Calculated properties

Fr3AlCl6 in P42/m by r2SCAN+rVV10 => V/N 31.5 Å^3/atom
RbLiBeF$_{4}$ in P31c, No. 159 by r²SCAN => mass density 2.93 g/cm³, energy relative to the most stable decomposition products -5 meV atom⁻¹, cohesion energy 4.71 eV per atom
Mn4Rh3Te4 in Amm2 by r2SCAN+rVV10 => formation energy from the elements -0.44 eV per atom
RbKSiF6 in P4/nmm by r²SCAN => V/N 15.4 Å^3/atom
Sr$_{2}$ScReO$_{6}$ in I4/m, No. 87 by HSE => computed minimum direct band gap 0.80 eV
EuCO3 in P21/m by r2SCAN+rVV10 (remark: the magnetic order is undecided) => highest magnetic moment on any atom 6.74 Bohr magnetons, magnetisation μ$_{0M}$ 1.27 T, min(E$_{non}$-FM) − E$_{FM}$ 1 meV per magnetic atom
NaBi(BO3)2 in R-3 by r²SCAN => mass density 5.08 g/cm³, energy relative to the most stable decomposition products 28 meV atom⁻¹, cohesion energy 5.23 eV per atom
Cs$_{4}$AuTlSn$_{3}$ in Cc, No. 9 by HSE => computed minimum direct band gap 0.85 eV
Tl$_{3}$TaS$_{4}$ in P$\bar{4}$3m, No. 215 by HSEsol => formation energy from the elements -0.57 eV per atom
NiVO$_{3}$ in P$\bar{1}$, No. 2 by r2SCAN+rVV10 => mass density 5.45 g/cm³
MnTe (manganese telluride) in F$\bar{4}$3m, No. 216 by r2SCAN+rVV10 => shear modulus μ 12 GPa, E-modulus 32 GPa; vs experiment: MnTe (F-43m): Young's modulus = 34 GPa (film, nanoindentation on the)
Y$_{12}$Co$_{3}$Ni$_{4}$ in R3, No. 146 by r²SCAN => magnetization M 0.00 μB per atom